First-principles data

lithium metasilicate (Li2SiO3) (Cmc21), Ge_Si center, 1-in-6 replacement
functional: WC
remark: doubtful: it includes the strain energy of another functional's geometry
ΔE_sub: 3.42 eV

BaYCuSe3 (P21/m)
functional: HISS
remark: doubtful
hole effective mass (harmonic mean over directions): 0.728 mₑ

HfVAu4 (P4/mmm), (1 0 1)-oriented surface, 6.4 Å thick film
functional: PBEsol+DMFT
theoretical E_g: 0.00 eV

Cs2HfBr4ClI (I4mm)
functional: r²SCAN
remark: doubtful
effective mass of electrons: 1.62 mₑ

Hg2SnSiAs4 (I-4), (1 0 0)-oriented surface, 15.0 Å thick film
functional: r²SCAN
surface energy σ: 0.57 J/m^2

Mo6PtAl (P-4m2), Mo_Al[0] center, 32-atom simulation cell
functional: vdW-DF-C09
density of states within about 0.4 eV of the Fermi energy: 0.764 states/eV per atom

Pd3AuBi6Sb2 (R-3), (0001)-oriented surface, 4.0 Å thick film
functional: MS-B86bl
remark: doubtful: it includes the strain energy of another functional's geometry
surface energy σ: 0.29 J/m^2

BaAg3Te3 (R-3), neutral Ba vacancy, 28-atom cell
functional: r²SCAN
density of states within about 0.4 eV of the Fermi energy: 0.741 states/eV per atom

tantalum dihydride (TaH2), film, in (111) orientation,, roughly 10 Å in thickness, outermost H sites occupied by Cl
functional: vdW-DF3-opt2
theoretical E_g: 0.00 eV

Co2Ni3Al2 (C2/m)
functional: GGA-PBEsol
density of states within about 0.2 eV of the Fermi energy: 0.899 states/eV per atom
spin polarisation near the Fermi level: -39.23 %
VRH shear modulus G: 76.42 GPa
isotropic Young's modulus in the Voigt–Reuss–Hill (VRH) scheme: 202.4 GPa
largest single-site spin moment (m_max): 1.325 Bohr magnetons
VRH Poisson's ratio: 0.325

Mg3CdZn2S6 (Cm), Al_Mg center (site 1 of 3), 1-in-9 replacement
functional: r²SCAN
ΔE_sub: 2.48 eV

Hf2Sn2S3Se5 (P3m1), Br_Se center (site 3 of 5), 1-in-15 replacement
functional: HSE06+D3(BJ)
remark: doubtful: it includes the strain energy of another functional's geometry
ΔE_sub: 0.07 eV

chromium selenide bromide (CrSeBr) (Pmmn), freestanding sheet, 1 ML
functional: HSE
largest single-site spin moment (m_max): 3.139 Bohr magnetons

V2Pt3Se5Te5 (P1), Pt_i[0] center, 30-atom simulation cell
functional: rVV10
density of states within about 0.4 eV of the Fermi energy: 0.473 states/eV per atom
spin polarisation near the Fermi level: 33.26 %
total magnetization of the cell: 5.097 Bohr magnetons
largest single-site spin moment (m_max): 1.336 Bohr magnetons

Ta3NbNi4Si4 (Pm)
functional: SevenNet-l3i5 (machine-learned potential)
atomic volume: 13.6 A^3/atom

V3Cr5 (Cmmm), neutral vanadium-on-Cr antisite (site 3 of 3), 32-atom cell, V-rich growth conditions
functional: r²SCAN
formation energy: 0.04 eV

ZrTiW2Si8 (C222), neutral Ti-on-Si antisite (next to 5 Si, 1 Ti, 3 W and 1 Zr), 24-atom cell
functional: OFR2
density of states within about 0.4 eV of the Fermi energy: 0.343 states/eV per atom

LaNiGeN (P4/nmm)
functional: GGA-PBEsol
C33: 263.8 GPa
C44: 74.15 GPa
VRH Poisson's ratio: 0.304
speed of sound (longitudinal, polycrystalline): 5.428 km s⁻¹
transverse elastic wave velocity in the polycrystal: 2.880 km s⁻¹
elastic Debye temperature θ_D: 383.0 K

CdAl4As4Se (R3m), (11-20) surface, 8.1 Å film
functional: HSE
theoretical E_g: 2.06 eV

Mg4Cd4S2AsTe5 (P2), intermediate pair
functional: GGA-PBEsol
remark: doubtful: the moment doesn't fit the electron count, so bands are partly filled on this k-mesh
total magnetization of the cell: 1.778 Bohr magnetons
largest single-site spin moment (m_max): 0.319 Bohr magnetons

Cs3H2F (I4/mmm), (100) surface, 4.3 Å film
functional: HSEsol
E_vac − E_VBM: 3.64 eV

cubic hafnium(IV) nitride (I-43d)
functional: r²SCAN
unit-cell edge length a: 6.707 Å
measured: a = 6.702 Å (powder)

MnPdNiGa (I-4m2), (1 0 0)-oriented surface, 7.6 Å thick film
functional: r²SCAN
avg. NN distance r_NN: 2.527 Å
z_max − z_min of the slab's atomic positions: 6.090 Å
minimum distance between any two atoms: 2.424 Å

Y2Ir3GaSi4 (C222), Al_Si center (site 3 of 3), 1-in-12 replacement
functional: r²SCAN
ΔE_sub: 0.24 eV